Calculated properties

With PBEsol, we obtain for WGeSi (I4mm) (-3% biaxial strain in the (001) plane) a volume of 13.5 A^3/atom. With SevenNet-l3i5 (machine-learned potential), we obtain for ZrSiC₂ (R3m) a volume of 13.9 A^3/atom. Calculations on YMn2O4 (C2/c) (-1% biaxial strain in the (001) plane) with PBE (remark: not the ground state) yield a volume of 13.0 A^3/atom. With PET-MAD-S 1.6 (machine-learned potential), we obtain for fluorite CdF₂ (Fm3̄m) a volume of 13.0 A^3/atom. When CdF2 (Fm-3m) is measured, the volume is 13.03 Å³/atom (diffraction). With r²SCAN, we obtain for CdO (F-43m) a volume of 16.5 A^3/atom. Experimentally, CdO (Fm-3m) has a volume of 12.94 Å³/atom (diffraction). Calculations on YGaAl₂N₄ (P3m1) (-1% uniaxial strain along [0001]) with PBE yield a volume of 12.6 A^3/atom. Calculations on Hg3SeTe2 (P-3m1) with PBEsol yield a volume of 25.7 A^3/atom. With GFN1-xTB (tight binding), we obtain for ordered Ga₀.₂Al₀.₈P (Imm2) a volume of 21.6 A^3/atom.